First-principles data

At the DFT (PBEsol) level, CdMgSeS (P1) shows an electron effective mass of 0.16 m_e.

According to DFT-LDA, SnCa₃Se₄ (Pm3̄m) (remark: doubtful: the cell and its end members may not have kept one structure) has an alloy formation enthalpy from the Fm3̄m parent compounds SnSe and CaSe of 20.18 meV/atom.

At the HISS+SOC level, Cu3Ga2 (C2/m) shows a calculated VBM–CBM gap of 0.00 eV.

According to RPA@r²SCAN, TaSe₂H (R3m) has a heat of formation of -0.82 eV/atom.

At the r2SCAN meta-GGA level, PdHf₂Si₂ (Immm) (P = 4.5 GPa) shows a first-shell Si bond distance (max.) of 2.405 Å and a volumetric change of -2.462 %.

At the r2SCAN meta-GGA level, ordered InP₀.₆As₀.₄ (C2) shows a ρ_calc of 5.060 g/cm3, a mean nearest-neighbour distance of 2.576 Å, a length of lattice vector a of 13.38 Å, a b-axis length of 5.986 Å, a unit-cell edge length c of 9.462 Å and an interaxial angle β in the conventional cell of 135.0 deg.

At the r2SCAN meta-GGA level, α-SnS (Pnma) (at 4.5 GPa) shows a V/N of 22.6 Å3/atom. Experiment gives SnS (Pnma) at ambient pressure a volume of 24.31 Å³/atom (diffraction).

According to SOGGA, SnPb5S2Se4 (C2/m) has a calculated VBM–CBM gap of 0.00 eV.

According to DFT (PBEsol), Zn₃BeSe₂Te₂ (Pmm2) has a static dielectric constant κ of 10.5.

According to r²SCAN+SOC, InAgCa₂ (Fm3̄m) has a calculated VBM–CBM gap of 0.00 eV.

According to DFT (PBEsol), Ni₄LaGe (Cmmm) has a heat of formation of -0.48 eV/atom.

At the r2SCAN meta-GGA level, LuInO3 (Imma) shows a heat of formation of -2.72 eV/atom.